DFT results

Compound  Symmetry  Case  Functional  Remark  Result  observed
Ti2NbSi3C6  P3m1, #156  -  LDA  -  calculated E_gap 0.00 eV  -
Sr2NiTaO6  Fm-3m  spins alternating (001) planes  HSE06  -  calculated E_gap 0.00 eV  -
PbHf3  Cmcm, #63  -  SevenNet-0 (machine-learned potential)  doubtful  G_Hill 17.21 GPa; Young's modulus (Voigt–Reuss–Hill average) 49.00 GPa; ν (Hill average) 0.423; longitudinal wave speed cL in a polycrystal 3.077 km/s; isotropic aggregate VS 1.121 km/s; Debye temperature derived from elastic moduli 134.2 K  -
SnV2S4Se2  P3m1, #156  -  LDA  doubtful: the smearing may have much effect on the result  near-Fermi-level density of states (DOS, window half-width ≈ 0.2 eV) 0.883 states/eV per atom; spin polarization around the Fermi energy -4.51 %; largest on-site spin moment 0.226 Bohr magnetons  -
Al2Ga5P5Sb2  R3m, #160  -  r2SCAN  -  cell volume per atom 22.7 A^3/atom  -
potassium monouranate  I4/mmm, #139  -  PBEsol  -  εs 12.9  -
CdRhSr2N  P4/mmm, #123  -  revTPSS  -  calculated E_gap 0.00 eV  -
SeOH2  Pca2_1, #29  -  revTPSS  -  calculated E_gap 2.29 eV  -
Ni4AuAgIn6  P2/m  -  PBEsol  -  cell volume per atom 18.5 A^3/atom  -
InRuGd2  P6_3cm, #185  -  PBE+U  -  cell volume per atom 24.2 A^3/atom  -
beta-manganese(IV) oxide  -  -  PBEsol  -  cell volume per atom 9.0 A^3/atom  volume 9.21 Å³/atom (diffraction)
Ta2Cd  I4/mmm  -  PET-OMat-S (machine-learned potential)  -  lowest ω_opt(Γ) (< 0 if imaginary) 140.3 cm⁻¹  -
Ga3In2As3Sb2  R3m, #160  -0.75% [0001] uniaxial strain  PET-OMat-S+D3(BJ) (machine-learned potential)  -  energy relative to the unstrained structure 0.386 meV per atom; uniaxial normal stress (compression negative) -0.621 GPa  -
Rh5CoAl6  Cmmm  -  PBEsol  -  Debye temperature derived from elastic moduli 524.7 K  -
ZnSnSb2  I-42d  -  SCAN+rVV10  doubtful: it includes the strain energy of another functional's geometry  ΔHf -0.02 eV atom⁻¹  -
La4BiSbSe2  P2/m  -  HISS  -  near-Fermi-level density of states (DOS, window half-width ≈ 0.2 eV) 0.368 states/eV per atom  -
TiCrSiC3  P3m1, #156  same cell size and shape as WTiSiC3  r2SCAN  -  near-Fermi-level density of states (DOS, window half-width ≈ 0.2 eV) 0.163 states/eV per atom; spin polarization around the Fermi energy 99.67 %; G_Hill 50.95 GPa; Young's modulus (Voigt–Reuss–Hill average) 137.7 GPa; elastic tensor component C11 312.3 GPa; elastic tensor component C12 99.26 GPa  -
rutile-type tungsten(IV) oxide  -  +1% isotropic strain within the (100) plane  AM05  -  near-Fermi-level density of states (DOS, window half-width ≈ 0.2 eV) 0.309 states/eV per atom; energy relative to the unstrained structure 2.376 meV per atom; mean biaxial stress (tension positive) 3.678 GPa  -
K2Sb2SSe3  P1, #1  under 6 GPa pressure  SevenNet-l3i5 (machine-learned potential)  -  cell volume per atom 25.2 A^3/atom  -
In2AgLiSe4  I-4, #82  -  HSE06  -  cell volume per atom 27.3 A^3/atom  -
C14 Laves phase Cr2Ti  -  under 3 GPa pressure  r2SCAN+rVV10  -  calculated E_gap 0.00 eV  -
Cu3AgAl3  P1  P1 order with 42% unlike pairs  PET-OMAD-S (machine-learned potential)  -  cell volume per atom 13.7 A^3/atom  -
HgPt6Fe  P4/mmm, #123  -  PBEsol+DMFT  -  maximum dynamically screened moment of a d shell in the paramagnetic state 2.846 Bohr magnetons; maximum short-time (τ = 0) d-shell moment 2.997 Bohr magnetons  -
BaCaZnP2  Cmc21  -  PET-OMat-S (machine-learned potential)  -  B0 48 GPa  -